Computed values

SrCuSn3 (I4mm)
functional: MACE-MPA-0 (machine-learned potential)
minimum optical phonon frequency ω_min at the Γ point (imaginary modes negative): 47.85 cm^-1

tetragonal K₂RuClBr₅ (I4mm, tetragonal)
functional: vdW-DF2
average volume per atom: 31 Å³/atom

cubic ScPdCuSn (F4̄3m, cubic)
functional: HSE12s+SOC
average volume per atom: 17 Å³/atom

hexagonal FeB (iron monoboride) (P6̄m2, hexagonal), +1.5% biaxial strain parallel to (112̄0)
functional: hybrid DFT (HSE06)
minimum optical phonon frequency ω_min at the Γ point (imaginary modes negative): 538.2 cm^-1

hexagonal Ta₂Ti₃N₅ (P6̄m2, hexagonal)
functional: PET-OMat-S (machine-learned potential)
average volume per atom: 10 Å³/atom

hexagonal Cs₂AgAuTe₂ (P6̄m2, hexagonal)
functional: DFT (r2SCAN)
ΔH_f: -0.8 eV atom⁻¹

AlNiP (P4/nmm)
functional: DFT (r2SCAN)
out-of-plane (c-axis) ρλ product: 66.83 10⁻¹⁶ Ω m²

triclinic MnW₂Co₃Pt₃Ni₃ (P1̄, triclinic)
functional: DFT (r2SCAN)
mass density: 14.66 g cm⁻³
mean nearest-neighbour distance: 2.568 angstrom
unit-cell edge length a: 5.184 angstrom
unit-cell edge length b: 5.255 angstrom
unit-cell parameter c: 6.438 angstrom
Mn–neighbour distance averaged over the 12 closest atoms: 2.642 angstrom

bcc molybdenum, +1.6% biaxial strain parallel to (111)
functional: DFT-LDA
D(E) averaged from about 0.2 eV below to about 0.2 eV above E_F: 0.630 states/eV per atom
mean Fermi speed: 7.999 10⁵ m/s
Drude ħω_p (rms average over x, y and z): 8.886 eV
in-plane Drude plasma frequency: 8.889 eV
unscreened plasma frequency along c: 8.879 eV
ρ_0λ averaged over transport directions: 5.782 10⁻¹⁶ Ω m²
measured: Mo (Im-3m): product of resistivity and mean free path = 6.2 10⁻¹⁶ Ω m² (film, 295 K, by Fuchs' model, Fuchs-Sondheimer fit of resistivity against thickness); unstrained Mo (Im-3m): plasma energy = 7.2 eV (295 K, Drude fit), plasma energy = 5.78 eV (from infrared Drude fit, optical)

tetragonal Cu₁₀CoNi (I4/mmm, tetragonal)
functional: DFT (PBEsol)
polycrystalline transverse sound velocity: 2.570 km/s
Debye temperature from elastic constants: 384.5 K

orthorhombic Y₂Mn₃RuSi₄ (C222, orthorhombic)
functional: MACE-MPA-0 (machine-learned potential)
Voigt–Reuss–Hill shear modulus: 64.93 GPa
VRH Young's modulus: 163.8 GPa
maximum zone-centre vibrational frequency of the computational cell: 373.5 cm^-1
energy relative to the composition-weighted average of YMn₂Si₂ and YRu₂Si₂ in their I4/mmm forms: 7.119 meV per atom
ν_VRH: 0.262
polycrystalline longitudinal elastic wave velocity v_l: 5.936 km/s

trigonal ZnGeSb (P3̄m1, trigonal)
functional: r2SCAN+SOC
average volume per atom: 27 Å³/atom

tetragonal Sc₂SbTe (P4/mmm, tetragonal)
functional: DFT-LDA
average volume per atom: 24 Å³/atom

wurtzite BeO (P63mc), -0.75% uniaxial strain along [0001]
functional: WC
average volume per atom: 7 Å³/atom
measured: unstrained BeO (P63mc): volume = 6.90 Å³/atom (diffraction)

monoclinic Ti₂WC₂ (Cm, monoclinic)
functional: optB88-vdW
D(E) averaged from about 0.4 eV below to about 0.4 eV above E_F: 0.368 states/eV per atom

tetragonal YZrBi (P4/nmm, tetragonal)
functional: optB88-vdW
ΔH_f: -0.6 eV atom⁻¹